Formula, Symmetry, Functional, Remark, Formation energy [eV per atom], measured
ordered HfS1.5Se0.5, P3m1, DFT-LDA, -, -1.7, -
GeO6Si2, C2, GGA-PBEsol, doubtful: it includes the strain energy of another functional's geometry, -2.5, -
CGeSi2, R3m, GGA-PBE, -, 0.3, -
Ba4Cr3O12Sn, C2/m, PBE+U, -, -2.5, -
LaLuO3, R-3c, GGA-PBEsol, -, -3.6, -
PtNi, P-6m2, PET-OMat-S (machine-learned potential), -, 0.0, "PtNi (P4/mmm): formation enthalpy = -19 kJ/mol, or -0.096 eV/atom (298 K, calorimetry)"
GeSi4C5, Imm2, rSCAN, doubtful: it includes the strain energy of another functional's geometry, -0.2, -
SSnTe, P3m1, r²SCAN+rVV10, doubtful: it includes the strain energy of another functional's geometry, -0.3, -
Hf2N3V, P-3m1, MACE-MPA-0 (machine-learned potential), -, -1.5, -
CsInOS, Pmm2, GGA-PBE, -, -1.1, -
Nb2Te3Se, P3m1, PBE+D3(BJ), -, -0.6, -
BiCa2O6Ta, P21/c, SevenNet-l3i5 (machine-learned potential), -, -2.5, -